{"compound": "LiLuTe2", "space_group": "No. 166", "method": "r2SCAN+rVV10", "mean atomic volume [A^3/atom]": 27.4}
{"compound": "Si2BON3", "space_group": "No. 169", "method": "r2SCAN meta-GGA", "mean atomic volume [A^3/atom]": 9.9}
{"compound": "Cs2FeO(AsO4)", "space_group": "C2221", "method": "r2SCAN+U", "mean atomic volume [A^3/atom]": 22.6}
{"compound": "Ac3Pt5Si", "space_group": "No. 189", "method": "r2SCAN meta-GGA", "mean atomic volume [A^3/atom]": 24.2}
{"compound": "YTiSi", "space_group": "Pnma", "method": "DFT (PBE)", "mean atomic volume [A^3/atom]": 20.5}
{"compound": "CuGaSe2", "space_group": "No. 115", "expt.": "CuGaSe2 (I-42d): volume 21.76 Å³/atom (293 K, diffraction)", "method": "r2SCAN meta-GGA", "mean atomic volume [A^3/atom]": 21.8}
{"compound": "ZnCoMnTe3", "space_group": "No. 44", "method": "r2SCAN meta-GGA", "mean atomic volume [A^3/atom]": 28.8}
{"compound": "MnHfS2", "space_group": "No. 194", "method": "r2SCAN meta-GGA", "mean atomic volume [A^3/atom]": 16.9}
{"compound": "Al5CrO8(OH)2", "space_group": "No. 1", "method": "r2SCAN+U", "mean atomic volume [A^3/atom]": 8.0}
{"compound": "CaBe(CO3)2", "space_group": "No. 122", "method": "HSE06 hybrid DFT", "mean atomic volume [A^3/atom]": 10.3}
{"compound": "wurtz-kesterite Li2ZnGeSe4", "expt.": "volume 23.15 Å³/atom (296 K, diffraction)", "method": "r2SCAN+rVV10", "mean atomic volume [A^3/atom]": 23.1}
{"compound": "NiBe4B", "space_group": "No. 160", "method": "r2SCAN meta-GGA", "mean atomic volume [A^3/atom]": 7.5}
{"compound": "LaPdPb", "space_group": "P-62m", "method": "DFT (PBE)", "mean atomic volume [A^3/atom]": 25.5}
{"compound": "AlSiO2(PO4)", "space_group": "P1", "method": "r2SCAN meta-GGA", "mean atomic volume [A^3/atom]": 12.8}
{"compound": "V2MoI6", "space_group": "No. 162", "method": "r2SCAN+U+rVV10", "mean atomic volume [A^3/atom]": 32.6}
{"compound": "LaAlTeO6", "space_group": "No. 149", "method": "HSE06 hybrid DFT", "mean atomic volume [A^3/atom]": 12.9}